Computed values

PET-OMat-S (machine-learned potential) run on SrMnNO2 (space group P4/mmm) (remark: without LO-TO splitting) finished: highest phonon wavenumber at q = 0 (without LO–TO splitting) = 554 1/cm
PET-OMat-S (machine-learned potential) run on 3R-calcium disilicide, ε_biax = +2.4% in the (0001) plane, all other strains zero (remark: without LO-TO splitting) finished: highest phonon wavenumber at q = 0 (without LO–TO splitting) = 377 1/cm [measured: unstrained CaSi2 (layered Zintl phase, R-3m): highest zone-centre phonon = 415 cm⁻¹ (powder, Raman spectroscopy)]
PET-OMat-S+D3(BJ) (machine-learned potential) run on Al4As3P (space group P-43m) (remark: without LO-TO splitting) finished: highest phonon wavenumber at q = 0 (without LO–TO splitting) = 404 1/cm
DFT-PBEsol run on ordered Sn0.25Si0.75C (space group P-43m) (remark: without LO-TO splitting) finished: highest phonon wavenumber at q = 0 (without LO–TO splitting) = 786 1/cm
DFT-PBEsol run on ordered In0.5Al0.5N (space group P3m1) (remark: without LO-TO splitting) finished: highest phonon wavenumber at q = 0 (without LO–TO splitting) = 707 1/cm
Stillinger-Weber (force field) run on CdHgZnTe3 (space group Cm) (remark: without LO-TO splitting) finished: highest phonon wavenumber at q = 0 (without LO–TO splitting) = 259 1/cm
WC run on In2SbP (space group P-4m2), on the lattice of In2AsP (remark: without LO-TO splitting) finished: highest phonon wavenumber at q = 0 (without LO–TO splitting) = 330 1/cm
PET-MAD-S 1.6 (machine-learned potential) run on TiNb4C2N3 (space group R3m) (remark: without LO-TO splitting) finished: highest phonon wavenumber at q = 0 (without LO–TO splitting) = 609 1/cm
MACE-MPA-0 (machine-learned potential) run on NiPt2 (space group Fm-3m) (remark: without LO-TO splitting) finished: highest phonon wavenumber at q = 0 (without LO–TO splitting) = 224 1/cm
MACE-MPA-0+D3(BJ) (machine-learned potential) run on zincblende aluminium nitride, -1% (111) biaxial strain (remark: without LO-TO splitting) finished: highest phonon wavenumber at q = 0 (without LO–TO splitting) = 654 1/cm [measured: AlN (F-43m): highest zone-centre phonon = 646 cm⁻¹ (film, infrared spectroscopic ellipsometry)]
PET-OMAD-S+D3(BJ) (machine-learned potential) run on Hg4GaVO8 (space group F222) (remark: without LO-TO splitting) finished: highest phonon wavenumber at q = 0 (without LO–TO splitting) = 832 1/cm
SevenNet-0 (machine-learned potential) run on La6HgInC2 (space group P4/mmm) (remark: without LO-TO splitting) finished: highest phonon wavenumber at q = 0 (without LO–TO splitting) = 357 1/cm
vdW-DF run on KCNTe (space group Pbcm) (remark: without LO-TO splitting) finished: highest phonon wavenumber at q = 0 (without LO–TO splitting) = 1949 1/cm
DFT-PBEsol run on In2GaP3 (space group Imm2), -1.6% uniaxial deformation along [001] (remark: without LO-TO splitting) finished: highest phonon wavenumber at q = 0 (without LO–TO splitting) = 362 1/cm
DFT-PBEsol run on ordered InTe0.5S0.5 (space group Fmmm) (remark: without LO-TO splitting) finished: highest phonon wavenumber at q = 0 (without LO–TO splitting) = 299 1/cm
EAM (force field) run on TiTa (space group Cmmm) (remark: without LO-TO splitting) finished: highest phonon wavenumber at q = 0 (without LO–TO splitting) = 243 1/cm